With DFT (r2SCAN), we obtain for a (211)-oriented surface of B4 Ho1 V1 (Pbam) a surface energy of 2.5 J/m2.

Calculations on the (100) surface of Ni2GeP (Pbcm) (no spin) with DFT (r2SCAN) yield a surface energy of 1.4 J/m2.

Calculations on Cd1 Te2 Zn1 (I-42d) with DFT (r2SCAN) yield a relative energy of the α-NaFeO2-type form of 260 meV per atom.

With r2SCAN+rVV10, we obtain for MnCr2O8 (P-3) a formation energy of -1.8 eV/atom.

With r2SCAN+rVV10, we obtain for potassium hexaiodotellurate (K2TeI6) (P2_1/c) a formation energy of -0.9 eV/atom.

Calculations on Fe2ZrO5 (Cmcm) with r2SCAN+U yield a bulk modulus of 169 GPa.

With DFT (r2SCAN), we obtain for Ag4 Al7 Ca3 (C2/m) a net magnetic moment of 0.0 μB/atom.

Calculations on titanium(II) sulfide (TiS) (P6_3/mmc) with DFT-PBEsol yield a volume of 14 Å³/atom. When it is measured, the volume is 15.18 Å³/atom (diffraction).

Calculations on Rb2SrBe2H8 (R-3m) with DFT (r2SCAN) yield a volume of 14 Å³/atom.

Calculations on Ir7 Mn1 (Fm-3m) with DFT (r2SCAN) yield a formation energy of -0.1 eV/atom.

Calculations on Hf1 N6 Zr5 (P6_3/mcm) with DFT-PBEsol yield a shear modulus of 179 GPa and a Young's modulus of 439 GPa.

With DFT (r2SCAN), we obtain for the (110) surface of Heusler Co2ZrSn (Fm-3m) a surface energy of 1.9 J/m2.